Cs2WS4 (Pnma): theory against experiment

Volume: calculated: r²SCAN+rVV10 32.94 Å³/atom; HSE06+D3 31.89 Å³/atom | experiment: 33.20 Å³/atom (170 K, diffraction)